LaIn3, (111) film, about 8 Å thick, with Pb for the outermost In by PBEsol → mean density of states in a window of roughly ±0.2 eV centred on EF 0.498 states/eV per atom
Si1 Ti1, (010)-cut slab, film thickness ~8 Å by PW91 → mean density of states in a window of roughly ±0.2 eV centred on EF 0.847 states/eV per atom
Co1 Ni1 Si6 Ti1 [I4mm] by PBE → mean density of states in a window of roughly ±0.2 eV centred on EF 0.351 states/eV per atom
Ba1 Ge1 Mn1 [P4/nmm] by rev-vdW-DF2 (remark: doubtful: this method may have relaxed the cell to another structure than the given one) → mean density of states in a window of roughly ±0.2 eV centred on EF 0.840 states/eV per atom, spin polarization around the Fermi energy -34.28 %, largest on-site spin moment 2.236 μB; vs lab value: ordered moment = 3.7 μB (for Mn, by neutron diffraction)